Simulation summary

Rb2PdF3Cl (Amm2)
functional: SevenNet-l3i5 (machine-learned potential)
remark: without LO-TO splitting
ω_max(Γ): 463 cm⁻¹

Cu₂HgTiS₄ (I4̄2m, #121)
functional: r²SCAN
lowest Γ-point phonon frequency excluding acoustic modes (imaginary reported as negative): 43.64 cm⁻¹

Hg2Cd2Se3Te (Pm)
functional: SG4
lowest Γ-point phonon frequency excluding acoustic modes (imaginary reported as negative): 20.42 cm⁻¹

ordered TiSe₀.₅S₀.₅ (Imma, #74)
functional: GGA-PBEsol
formation energy from the elements: -1.29 eV atom⁻¹

Y₂ScAg₃O₆ (C2/m, #12)
functional: GGA-PBEsol
θD from elastic constants: 326.1 K

rhombohedral barium bismuthate
functional: HSE
volume per atom: 16.4 Å³/atom
observed: volume = 16.58 Å³/atom (diffraction)

In₄Al₂AsSb₅ (P3m1, #156), -1% biaxial strain in the (0001) plane
functional: r²SCAN
remark: without LO-TO splitting
ω_max(Γ): 321 cm⁻¹

ordered Mg₀.₂Cd₀.₈S (R3m, #160)
functional: r²SCAN
volume per atom: 24.8 Å³/atom

BaSrTiNbO6 (F-43m)
functional: GGA-PBEsol
Poisson's ratio from the Hill-averaged bulk and shear moduli: 0.259
aggregate compressional wave velocity VP: 7.319 km s⁻¹
polycrystalline shear wave velocity: 4.173 km s⁻¹
θD from elastic constants: 591.7 K

SrCuSeF (P4/nmm), -1% uniaxial strain along [110]
functional: r²SCAN
volume per atom: 18.1 Å³/atom
observed: unstrained SrCuSeF (P4/nmm): volume = 18.25 Å³/atom (diffraction)

CdSnPAs (I2₁2₁2₁, #24)
functional: HSE
lattice parameter a: 6.004 Å
unit-cell edge length b: 6.063 Å
c lattice constant: 11.82 Å
crystal density: 5.204 g/cm^3
average nearest-neighbor distance: 2.566 Å
mean nearest-neighbour (NN) distance of cadmium for a coordination number of 4: 2.622 Å

SrCaSb (I4/mmm, #139), at 8 GPa
functional: r2SCAN+rVV10
volume per atom: 29.0 Å³/atom